{"formula": "PdRbCsH2", "sg": "R3m", "xc": "DFT (PBEsol)", "remark": "without LO-TO splitting", "highest phonon wavenumber at q = 0 (without LO–TO splitting) [1/cm]": 1755}
{"formula": "CuGePTe", "sg": "R3m", "xc": "DFT (r2SCAN)", "remark": "without LO-TO splitting", "highest phonon wavenumber at q = 0 (without LO–TO splitting) [1/cm]": 348}
{"formula": "Sr2Ru4Si2AsP", "sg": "Amm2", "case": "-1% uniaxial strain along [010]", "xc": "MACE-MPA-0 (machine-learned potential)", "remark": "without LO-TO splitting", "highest phonon wavenumber at q = 0 (without LO–TO splitting) [1/cm]": 362}
{"formula": "AlIn3AsSb3", "sg": "Pm", "xc": "DFT (PBEsol)", "remark": "without LO-TO splitting", "highest phonon wavenumber at q = 0 (without LO–TO splitting) [1/cm]": 305}
{"formula": "YVO4", "sg": "Cmcm", "xc": "DFT (PBEsol)", "remark": "without LO-TO splitting", "highest phonon wavenumber at q = 0 (without LO–TO splitting) [1/cm]": 931, "experiment": "YVO4 (I41/amd): highest zone-centre phonon = 891.1 cm⁻¹ (Raman)"}
{"formula": "WO3", "sg": "P-421m", "case": "+1.5% biaxial strain in the (001) plane", "xc": "hybrid DFT (HSE06)", "remark": "without LO-TO splitting", "highest phonon wavenumber at q = 0 (without LO–TO splitting) [1/cm]": 1071}
{"formula": "Al5In", "sg": "P4/mmm", "xc": "hybrid DFT (HSE06)", "remark": "without LO-TO splitting", "highest phonon wavenumber at q = 0 (without LO–TO splitting) [1/cm]": 312}
{"formula": "stannite SnZnAg2S4", "xc": "DFT (PBEsol)", "remark": "without LO-TO splitting", "highest phonon wavenumber at q = 0 (without LO–TO splitting) [1/cm]": 330}
{"formula": "InSb3Se3Te3", "sg": "Pm", "xc": "DFT (LDA)", "remark": "without LO-TO splitting", "highest phonon wavenumber at q = 0 (without LO–TO splitting) [1/cm]": 185}
{"formula": "Co6Ti4ScLu", "sg": "I4/mmm", "case": "at 7.5 GPa", "xc": "MACE-MPA-0 (machine-learned potential)", "remark": "without LO-TO splitting", "highest phonon wavenumber at q = 0 (without LO–TO splitting) [1/cm]": 307}
{"formula": "Pt2SnSe6", "sg": "P-3m1", "xc": "rVV10", "remark": "without LO-TO splitting", "highest phonon wavenumber at q = 0 (without LO–TO splitting) [1/cm]": 227}
{"formula": "TaAu", "sg": "Cmme", "case": "at 10 GPa", "xc": "DFT (r2SCAN)", "remark": "without LO-TO splitting", "highest phonon wavenumber at q = 0 (without LO–TO splitting) [1/cm]": 201}